Calculated properties

According to r²SCAN+rVV10, Al3B3N4As2 (P3m1) has an average volume per atom of 11.3 Å³/atom.
At the SevenNet-0 (machine-learned potential) level, Tl3WO3F3 (R3) (at 4 GPa) shows an average volume per atom of 17.5 Å³/atom.
According to PET-OMAD-S (machine-learned potential), Sn2Cd3S3Te2 (R3m) has an average volume per atom of 24.0 Å³/atom.
At the SevenNet-l3i5 (machine-learned potential) level, Ag shows an average volume per atom of 18.1 Å³/atom. Experimentally, Ag (Fm-3m) has a volume of 17.06 Å³/atom (diffraction).
According to DFT-PBEsol, Bi2Te3 (R-3m) has an average volume per atom of 32.3 Å³/atom. Experiment gives Bi2Te3 (R-3m) a volume of 33.87 Å³/atom (diffraction).
According to DFT-PBEsol, NiGaF6 (R-3) (spins alternating (10-11) planes) has an average volume per atom of 11.2 Å³/atom.
According to DFT-r2SCAN, Ga2Ag2ScSr (P-3m1) has an average volume per atom of 22.2 Å³/atom.
At the DFT-r2SCAN level, Co5Mn4 (I4/mmm) (+1.2% uniaxial strain along [100]) shows an average volume per atom of 12.2 Å³/atom.